Calculations on ordered Ba0.5Ca0.5Mg2SbBi (space group Cm, #8) with r²SCAN yield a calculated band gap of 1.1 eV.
With HSE, we obtain for Ba6HfO8 (space group Fm-3m) a calculated band gap of 3.8 eV.
Calculations on HZnOF (space group Pnma) (+3% shear strain between [100] and [010]) with MN12-SX yield a calculated band gap of 4.6 eV. Experiment gives unstrained HZnOF (Pna21) an optical gap of 3.6 eV (298 K, direct transition assumed in Tauc analysis, UV-Vis Tauc plot).
Calculations on AgAs2F12 (space group P-1, #2) with HSE06+D3(BJ) yield a calculated band gap of 0.0 eV.
Calculations on RhPtAl2 (space group Fm-3m, #225) with mBEEF yield a calculated band gap of 0.0 eV.
With GFN1-xTB (tight binding), we obtain for ordered Zr0.5Ti0.5Se2.5S0.5 (space group Pm, #6) a calculated band gap of 0.0 eV.
Calculations on cesium hexafluoroaurate (space group R-3, #148) with LDA yield a calculated band gap of 2.4 eV.
With r²SCAN, we obtain for Zn2SiO4 (space group Pbam) a calculated band gap of 3.1 eV. As measured, Zn2SiO4 (willemite, R-3) has a band gap of 5.4 eV.
Calculations on SrScIn (space group P4/nmm, #129) with vdW-DF-cx yield a calculated band gap of 0.0 eV.
With DD-r2SCANH, we obtain for ordered Hg0.25Mg0.75Se (space group P-43m, #215) a calculated band gap of 2.9 eV.
Calculations on cesium iodate (space group R3m, #160) with HSE yield a calculated band gap of 4.5 eV. Experimentally, it has a band gap of 4.2 eV (powder).
Calculations on delafossite copper indium oxide (space group R-3m, #166) (+1.5% uniaxial strain along [11-20]) with r²SCAN yield a calculated band gap of 0.7 eV.
With GGA-PBEsol, we obtain for GaY4N5 (space group Imm2, #44) a calculated band gap of 1.4 eV.
Calculations on InGaAl2AsPSb2 (space group P1) with HSE yield a calculated band gap of 0.9 eV.
With HSE, we obtain for ordered Ba0.25Sr0.5Ca0.25Se0.25S0.75 (space group Pm, #6) a calculated band gap of 3.1 eV.
Calculations on OsSi4P4 (space group P1, #1) (+3% uniaxial strain along [010]) with HSE yield a calculated band gap of 2.2 eV.
With HSE, we obtain for HfTiZr2N (space group Pmmm, #47) a calculated band gap of 0.0 eV.
With HSE, we obtain for gallium vanadate (space group F-43m, #216) (on the lattice of AlVO4) a calculated band gap of 5.6 eV.
Calculations on TiRh3 (space group P6_3/mmc, #194) with MS0 yield a calculated band gap of 0.0 eV. As measured, TiRh3 (Pm-3m) has a band gap of 0 eV (a metal, no gap).
Calculations on BaCdAl2Si (space group Imm2, #44) with HSEsol+SOC yield a calculated band gap of 0.0 eV.
Calculations on delafossite YCuO2 (space group R-3m, #166) with HSEsol yield a calculated band gap of 3.9 eV. Experimentally, YCuO2 (phase not stated) has an optical gap of 3.5 eV.
Calculations on double perovskite Ba2ZnMoO6 with HSE06@PBE yield a calculated band gap of 4.1 eV.
With r2SCAN-L, we obtain for ordered Hf0.5Ti1.5SiC3 (space group P3m1, #156) (+1.5% biaxial strain in the (0001) plane, other dimensions held) a calculated band gap of 1.0 eV.
Calculations on Ti2CuAl3 (space group Cmmm, #65) (on the lattice of Ti2PtAl3) with HSE yield a calculated band gap of 0.0 eV.
With PBEsol+U, we obtain for La2Cr2O3Se2 (space group I4/mmm, #139) (remark: not the ground state; doubtful: so small a gap may close between the k-points) a calculated band gap of 0.0 eV.
With HSE, we obtain for cubic titanium(IV) sulfide a calculated band gap of 0.3 eV. Measurements on TiS2 (CdI2 type, P-3m1) find a band gap of 0.3 eV (single crystal).
Calculations on Al5As2Sb3 (space group I-4m2) with HSE yield a calculated band gap of 1.7 eV.
Calculations on TiCr3 (space group Immm, #71) with OFR2 yield a calculated band gap of 0.0 eV.
With HSE, we obtain for ordered Al0.5Ga0.5PO4 (space group Cm, #8) (on the lattice of AlGaV2O8) a calculated band gap of 3.4 eV.
With HSE, we obtain for CaNa2SiSTe3 (space group Cm, #8) (on the lattice of CaAg2SiSTe3) a calculated band gap of 2.5 eV.
Calculations on HfZr2Rh6Ga3 (space group Immm, #71) with AM05 yield a calculated band gap of 0.0 eV.
Calculations on SnSTe (space group P6_3mc, #186) (+2% uniaxial strain along [1-100]) with HSE03+SOC yield a calculated band gap of 0.0 eV.